Calculated properties

We ran DFT-PBEsol on Cs2CuGaCl6 [P-3m1] and found that its formation enthalpy is -1.42 eV per atom.

We ran PET-OMat-S (machine-learned potential) on hexagonal ScNbFe₄ [#187] and found that its formation enthalpy is -0.19 eV per atom.

When triclinic HfZrGeSiO₈ [#2] is calculated with DFT-PBE (remark: doubtful: it includes the strain energy of another functional's geometry), the formation enthalpy is -2.65 eV per atom.

We ran DFT-PBE on hexagonal ZrWC₂ [#187] and found that its formation enthalpy is -0.43 eV per atom.

When TlIn3PAs3 [Amm2] is calculated with DFT-PBE, the formation enthalpy is -0.14 eV per atom.

When Sr2HgOsO6 [Fm-3m] is calculated with SCAN (remark: doubtful: it includes the strain energy of another functional's geometry), the formation enthalpy is -1.72 eV per atom.

When rhombohedral LiNbS₃ [#161] is calculated with PBEsol+SOC (remark: doubtful: it includes the strain energy of another functional's geometry), the formation enthalpy is -0.92 eV per atom.

We ran DFT-PBEsol on wurtzite AlSb and found that its formation enthalpy is -0.12 eV per atom. Experiment gives AlSb (F-43m) a formation enthalpy of -50.4 kJ/mol (298 K, tabulated standard enthalpy).